* BiOF (space group P31m, No. 157): r2SCAN+D4 cell volume per atom 15 A^3/atom [experiment: BiOF (P4/nmm): volume 14.66 Å³/atom (diffraction)]
* U3SnO (space group Pm-3m, No. 221): DFT (PBE) cell volume per atom 21 A^3/atom
* SrLu2O4 (space group Cmcm): DFT (PBE) cell volume per atom 14 A^3/atom
* HgPt2I6 (space group P21/c, No. 14): r2SCAN+rVV10 cell volume per atom 36 A^3/atom